Calculated properties

Calculations on Ta3Se2 (No. 139) with vdW-DF3-opt2 yield a computed band gap of 0.00 eV. With DFT (r2SCAN), we obtain for CaAuSn (No. 44) a computed band gap of 0.00 eV. With hybrid DFT (HSE06), we obtain for LiNbO3-type LiTaO3 a computed band gap of 5.46 eV. In experiments on it, the band gap is 4.64 eV (optical absorption edge). With DD-RSH-CAM with spin-orbit coupling, we obtain for CaCd3O4 (No. 65) a computed band gap of 2.35 eV. Calculations on YTiSbO6 (P312) with G0W0 with spin-orbit coupling yield a computed band gap of 5.18 eV. Calculations on Ta5GeSi2 (No. 140) with DFT (r2SCAN) yield a computed band gap of 0.00 eV. Calculations on NaSb3O4Cl2 (No. 38) with hybrid DFT (HSE06) yield a computed band gap of 2.85 eV. Calculations on SnWO4 (Pnna) with hybrid DFT (HSE06) yield a computed band gap of 2.39 eV. Experiment gives SnWO4 (Pnna) a band gap of 1.7 eV (α (orthorhombic), indirect, approximate).